Simulation summary

* ZrGe2O6 [C222]: PET-OMat-S (machine-learned potential) (remark: without LO-TO splitting) highest Γ-point phonon frequency 960 cm-1
* B2 YRh: SevenNet-l3i5 (machine-learned potential) (remark: without LO-TO splitting) highest Γ-point phonon frequency 125 cm-1
* Ta2HfTiO8 [Immm]: MACE-MPA-0 (machine-learned potential) (remark: without LO-TO splitting) highest Γ-point phonon frequency 664 cm-1
* TiSiC2 [P-4m2]: MACE-MPA-0 (machine-learned potential) (remark: without LO-TO splitting) highest Γ-point phonon frequency 520 cm-1
* NaMgAs [P4/nmm], +2.4% (001) biaxial strain: PBE+D3(BJ) (remark: without LO-TO splitting) highest Γ-point phonon frequency 324 cm-1
* CsBa2PI2 [P-6m2]: DFT (LDA) (remark: without LO-TO splitting) highest Γ-point phonon frequency 228 cm-1
* half-Heusler MgCuSn: DFT-r2SCAN (remark: without LO-TO splitting) highest Γ-point phonon frequency 229 cm-1
* WMo3S8 [Pmm2], +5.4% shear, axes [100] and [010]: PBE+D3(BJ) (remark: without LO-TO splitting) highest Γ-point phonon frequency 468 cm-1
* SrCaSn2O6 [Fm-3m]: MACE-MPA-0 (machine-learned potential) (remark: without LO-TO splitting) highest Γ-point phonon frequency 799 cm-1
* HfWN2 [P-6m2]: SevenNet-0 (machine-learned potential) (remark: without LO-TO splitting) highest Γ-point phonon frequency 711 cm-1
* CsCl-type CoSi, +1.2% (111) biaxial strain: DFT-PBE (remark: without LO-TO splitting) highest Γ-point phonon frequency 291 cm-1; vs expt.: unstrained CoSi (P213): highest zone-centre phonon = 420 cm⁻¹ (single crystal, infrared reflectivity)
* Ga3Al [I4/mmm], under 16 GPa: PET-OMat-S (machine-learned potential) (remark: without LO-TO splitting) highest Γ-point phonon frequency 270 cm-1